DFT results

Within MACE-MPA-0 (machine-learned potential), Sr2NbPbO6 in P4/mmm, No. 123 is found to have a volume of 15.4 Å³/atom. Within PBE, AlTaO4 in P-4m2, No. 115 is found to have a volume of 10.0 Å³/atom. In the lab, AlTaO4 (C2/m) shows a volume of 11.73 Å³/atom (diffraction).